compound & space group & case & theory & remark & result & observed \\
\hline
ordered Zn0.75Hg0.25Se & Pmm2, #25 & - & HSEsol & - & computed smallest direct gap 1.435 eV & - \\
C6H7NO3 & P2_1/m, #11 & at 6 GPa & rVV10 & doubtful & hole mass (harmonic mean over directions) 1.798 m_e & - \\
Fe2AlB2 MAB phase & - & - & GGA-PBEsol & - & density of states within about 0.2 eV of the Fermi level 0.507 states/eV per atom; spin polarisation near the Fermi level -11.37 %; largest spin moment on one atom 1.209 μB & ordered moment 1.22 μB (for Fe, 5 K, SQUID saturation magnetization per Fe atom) \\
stannite Cu2ZnSiTe4 & I-42m, #121 & +1.6% biaxial strain parallel to (001) & HSE & - & computed band gap 1.08 eV & unstrained Cu2ZnSiTe4 (stannite, I-42m): band gap 1.47 eV (300 K, direct) \\
Ti-Au-Ag compound Ti2AuAg & I4/mmm, #139 & - & AM05 & - & computed band gap 0.00 eV & - \\
titanium thallium oxide (Ti6Tl2O) & Fm-3m, #225 & - & vdW-DF-cx & doubtful: it includes the strain energy of another functional's geometry & formation energy -0.71 eV/atom & - \\
AmCl3 (americium(III) chloride) & P6_3/m, #176 & - & r²SCAN & doubtful & density of states within about 0.2 eV of the Fermi level 1.030 states/eV per atom; spin polarisation near the Fermi level 100 % & - \\
H7 N3 O2 Si2 & P-1, #2 & - & r²SCAN+D3(BJ) & - & density 1.542 g/cm³; mean distance to the nearest neighbour 1.293 Å; lattice constant a 4.631 Å; lattice constant b 6.753 Å; mean distance from the Si site to its 2 nearest neighbours 1.481 Å & - \\
HfAl2F8 & C2/m & - & HSE & - & computed smallest direct gap 3.925 eV; hole mass (harmonic mean over directions) 2.065 m_e & - \\
Zr-Ta-V compound ZrTaV4 & I-4m2, #119 & - & GGA-PBEsol & doubtful: the average over energy may be far from the value at the Fermi level itself, and can even change the other way & density of states within about 0.4 eV of the Fermi level 1.484 states/eV per atom & - \\
Ti-Pt-Al compound TiPtAl & P6_3/mmc, #194 & - & r²SCAN & - & volume 15.3 Å³/atom & - \\
As2S3 & P-1 & +1.5% uniaxial strain along [010], other dimensions held & PET-MAD-S 1.6+D3(BJ) (machine-learned potential) & - & energy relative to the unstrained cell 0.518 meV/atom; uniaxial stress, positive in tension 0.414 GPa & - \\
As1 Ga5 N7 Sb3 & P3m1, #156 & with the lattice vectors of Ga5Al3N7As & r²SCAN+rVV10 & - & density of states within about 0.4 eV of the Fermi level 0.148 states/eV per atom & - \\
tin molybdenum oxide (SnMoO4) & I4_1md, #109 & - & r²SCAN & - & computed band gap 0.00 eV & - \\
Ni-Al compound Ni2Al3 & I4/mmm, #139 & -1.2% uniaxial deformation along [100] & GGA-PBEsol & - & volume 12.5 Å³/atom & - \\
iron titanium silicide (Fe4TiSi3) & P4/mmm, #123 & - & MACE-MPA-0 (machine-learned potential) & - & shear modulus (Hill average) 134.8 GPa; Young's modulus (Hill average) 347.3 GPa; elastic constant C11 450.9 GPa; elastic constant C12 179.6 GPa; elastic constant C13 189.1 GPa; elastic constant C33 438.9 GPa & - \\